First-principles data

ZrIrNiAl in F-43m, Tl_{Al}, 1/8 substitution / rMS-RPBEl (remark: doubtful: it includes the strain energy of another functional's geometry) / energy of substitution 2.05 eV
BaAgGa3 in I4mm / r2SCAN+D3(BJ)-ATM / DOS near EF (about ±0.2 eV) 0.396 states/eV per atom
LiVSe2 in R3m / SCAN+rVV10 (remark: doubtful: it includes the strain energy of another functional's geometry) / formation energy -1.02 eV per atom
Ba2Au(100) surface in I4/mcm, 15.7-Å-thick slab / r2SCAN / vacuum work function 2.26 eV
Cs2InCrI6 in Fm-3m / PBEsol+DMFT (remark: not the ground state) / largest persistent d-electron local moment in the paramagnet 3.612 Bohr magnetons / largest instantaneous d-shell magnetic moment 3.778 Bohr magnetons
CaMgSn2P4O16 in C2/m / r2SCAN0 / calculated band gap 6.31 eV
Mg8La(110) surface in I4/mmm, 13.6-Å-thick slab / mBEEF (remark: doubtful: it includes the strain energy of another functional's geometry) / surface energy per unit area 0.80 J m⁻²
monoclinic Cu2SiS3(010) surface in Cc, 16.6-Å-thick slab / r2SCAN / calculated direct band gap 1.261 eV; vs expt.: bulk Cu2SiS3 (Cc): band gap 2.56 eV (powder)
tetragonal SiS2 in I-42d, Cu substituting for Si, 1 in 8 / MACE-MPA-0 (machine-learned potential) / energy of substitution 3.48 eV
TiIn2 in Cmmm / HSE06 (remark: doubtful: it includes the strain energy of another functional's geometry) / formation energy -0.12 eV per atom
KRh2P2(100) surface in I4/mmm, 5.8-Å-thick slab / r2SCAN+D3(BJ)-ATM / surface energy per unit area 1.31 J m⁻²
HfTi2O6 in P1, neutral V_{O} (site 1 of 6), supercell of 36 atoms / HSE06 (remark: doubtful: two programs disagree under PBEsol) / calculated HOMO-LUMO energy gap ΔEHL 1.808 eV / total spin magnetic moment of the cell 2 Bohr magnetons